Calculated properties

formula	symmetry	system	measured	theory	remark	result
tetragonal rhodium dioxide (RhO₂)	P4₂/mnm	-	density 7.2 g/cm³	r2SCAN meta-GGA	-	density 7.18 g/cm³; energy above competing phases -206 meV/atom; cohesive energy 4.66 eV/atom; states at Fermi level 0.44 per eV per atom
monoclinic NaWO₂N	C2/c	-	-	r²SCAN+rVV10	-	formation energy -1.74 eV per atom
Cs3Bi2V3O12	Cc	-	-	r2SCAN meta-GGA	-	shear modulus 22 GPa; Young's modulus 55 GPa
cubic EuPd₃Se₄	Pm3̄n	-	-	r²SCAN, quasi-harmonic to first order	-	mean linear thermal expansion at 300 K by r2SCAN 8.7 10⁻⁶/K; mean linear thermal expansion from 300 to 1000 K by r2SCAN 9.2 10⁻⁶/K; mean Grüneisen parameter at 300 K by r2SCAN 1.24; thermal pressure coefficient at 300 K by r2SCAN 2.29 MPa/K
In3SiO6	Cmc21	-	-	r2SCAN meta-GGA	-	formation energy -2.00 eV per atom
Nb8Mo6O7	P4/mmm	-	-	HSEsol	-	density 8.66 g/cm³; energy above competing phases 55 meV/atom
MgZnO2	P4/mmm	temperature: 300, grain: 20	-	Boltzmann equation in PET-MAD, on a structure that the potential relaxed and DFT didn't	-	mean lattice thermal conductivity at 300 K by the Boltzmann equation in a learned potential 16.60 W/(m K); lattice thermal conductivity in its best direction at 300 K by the Boltzmann equation in a learned potential 18.04 W/(m K); lattice thermal conductivity in its worst direction at 300 K by the Boltzmann equation in a learned potential 13.71 W/(m K); ratio of the best direction's lattice thermal conductivity to the worst's at 300 K by the Boltzmann equation in a learned potential 1.32; mean lattice thermal conductivity with one isotope of each element at 300 K by the Boltzmann equation in a learned potential 17.02 W/(m K); mean width of the phonons, as a share of their frequency, at 300 K by the Boltzmann equation in a learned potential 2.57 %
tetragonal YTaRu₄SnGe	P4/mmm	-	-	HSE06 hybrid DFT	-	calculated band gap 0.42 eV
rhombohedral ThPt₁₅In₂Sn₂	R3̄m	-	-	r²SCAN, with independent particles	-	film's extinction coefficient k at 193 nm 2.15; film's refractive index n at 193 nm 2.01; thickness for an optical density of 3 at 193 nm 49 nm
delafossite copper indium oxide	-	-	highest zone-centre phonon 678 cm⁻¹ (3-layer polytype, powder, Raman)	HSE06 hybrid DFT	-	highest vibration at Γ, without the longitudinal shift, in HSE06 675 cm⁻¹; strength of the strongest infrared line in HSE06 1107 km/mol per formula unit; strength per volume of all the infrared lines in HSE06 32.20 km/mol per Å³; share of the strongest infrared line in the strength of all, in HSE06 63 %; frequency of the strongest infrared line in HSE06 373 cm⁻¹
hexagonal ScHf₂N₃	P6₃mc	-	-	r2SCAN meta-GGA	-	shear modulus 185 GPa; Young's modulus 446 GPa
cubic MoSBr	F4̄3m	-	-	r2SCAN meta-GGA	-	shear modulus 37 GPa; Young's modulus 91 GPa
monoclinic Sr₃MoO₆	P2₁/c	-	-	r2SCAN meta-GGA	-	magnetic moment 0.00 μB per atom
triclinic Mg₂Zn₃O₈H₈Br₆	P1̄	-	-	r²SCAN+rVV10	-	magnetic moment 0.00 μB per atom
B4C	Cm	(31-1) surface	-	r2SCAN meta-GGA	may be polar	surface energy 3.23 J/m²
(102)-oriented tetragonal Cu₃AlS₄ surface	I4̄2m	-	-	r2SCAN meta-GGA	-	surface energy 0.60 J/m²
BeSiB2N4	Pmn21	-	-	HSE06 hybrid DFT	-	volume 7.0 Å³ per atom
trigonal CaSc₂Zr₃Co₄Bi₄Te₂	P3m1	temperature: 300	-	Boltzmann equation in PET-MAD, on a structure that the potential relaxed and DFT didn't	-	mean lattice thermal conductivity at 300 K by the Boltzmann equation in a learned potential 4.82 W/(m K); lattice thermal conductivity in its best direction at 300 K by the Boltzmann equation in a learned potential 5.61 W/(m K); lattice thermal conductivity in its worst direction at 300 K by the Boltzmann equation in a learned potential 3.26 W/(m K); ratio of the best direction's lattice thermal conductivity to the worst's at 300 K by the Boltzmann equation in a learned potential 1.72; mean lattice thermal conductivity with one isotope of each element at 300 K by the Boltzmann equation in a learned potential 4.88 W/(m K); mean width of the phonons, as a share of their frequency, at 300 K by the Boltzmann equation in a learned potential 0.90 %
tetragonal AgCuZnSiTe₄	I4̄	-	-	r²SCAN+rVV10	-	volume 27.7 Å³ per atom
hexagonal Mg₂InB₂	P6₃/mmc	spin-orbit: if heavy	-	r2SCAN meta-GGA	-	resistivity at 300 K of a square wire 8 nm wide in r2SCAN, with any correction for spin-orbit coupling 17.8 μΩ cm
(110)-oriented tetragonal Cu₂VTe₂ surface	I4̄2d	-	-	r²SCAN+rVV10	-	surface energy 0.68 J/m²
orthorhombic germanium dioxide (GeO₂)	Pbca	-	GeO2 (phase not stated): formation enthalpy -580 kJ/mol (298 K)	r2SCAN meta-GGA	-	formation energy -1.76 eV per atom
MgZnIn4Ge2P8	P-42m	-	-	r2SCAN meta-GGA	-	volume 23.3 Å³ per atom
tetragonal lead titanate (PbTiO₃)	P4₁22	-	PbTiO3 (tetragonal perovskite, P4mm): highest zone-centre phonon 626.8 cm⁻¹ (ceramic, 300 K, unpolarised Raman)	HSE06 hybrid DFT	without LO-TO splitting	highest zone-center phonon 706 cm⁻¹
wurtzite silver bromide	-	-	AgBr (Fm-3m): electronic permittivity 4.65 (optical dielectric constant)	r2SCAN meta-GGA	-	electronic permittivity 3.96; lowest optical vibration at Γ 13 cm⁻¹; highest vibration at Γ, with the longitudinal shift 139 cm⁻¹; mean frequency of the polar vibrations 108 cm⁻¹
hexagonal Zr₃V₂Sn₃	P6₃/mcm	-	-	r2SCAN meta-GGA	-	largest atomic moment 1.95 μB; magnetisation 0.00 T; size of the spin polarisation at Fermi level 0.00 %; lead of parallel spins over the best other order -249 meV per magnetic atom
Nb4BAs3	P63/mmc	(10-12) surface	-	DFT (PBEsol)	-	work function 3.84 eV
orthorhombic Ba₃Be₄Si₄B₄O₂₁	Pmn2₁	-	-	r2SCAN meta-GGA	-	volume 10.6 Å³ per atom
Ge3N4	P31c	-	-	r2SCAN meta-GGA	-	lattice thermal conductivity along a at 300 K by the Boltzmann equation in r2SCAN 38.62 W/(m K); lattice thermal conductivity along b at 300 K by the Boltzmann equation in r2SCAN 38.62 W/(m K); lattice thermal conductivity along c at 300 K by the Boltzmann equation in r2SCAN 59.23 W/(m K); free path beyond which half of the heat is carried at 300 K by the Boltzmann equation in r2SCAN 347.7 nm; mean lattice thermal conductivity with one isotope of each element at 300 K by the Boltzmann equation in r2SCAN 49.41 W/(m K); share of the heat-carrying phonons' scattering that is by four-phonon collisions at 300 K by the Boltzmann equation in r2SCAN 2.8 %
tetragonal InAlP₂	P4̄2c	bands: hse06, direction: fastest, kelvin: 300, field: 100, length: 50	-	ensemble Monte Carlo (on r²SCAN's valleys corrected by HSE06)	-	maximum drift velocity of electrons 1.07 10⁷ cm/s; field at which electrons reach 90% of their maximum velocity 39 kV/cm; fall of the electrons' velocity between the field of its maximum and twice that field 8 %; drift velocity of electrons at 100 kV/cm 1.02 10⁷ cm/s; mean energy of electrons at 100 kV/cm 0.204 eV; mean velocity of electrons over their first 50 nm at 100 kV/cm 1.24 10⁷ cm/s
monoclinic Na₂Zn₄W₄SiO₁₆F₆	C2/m	-	-	r²SCANh	without LO-TO splitting	highest zone-center phonon 936 cm⁻¹
tetragonal Mg₂IrAuSb₂	P4̄m2	-	-	r²SCAN+rVV10	-	density 8.95 g/cm³; energy above competing phases 14 meV/atom; cohesive energy 3.92 eV/atom; states at Fermi level 0.35 per eV per atom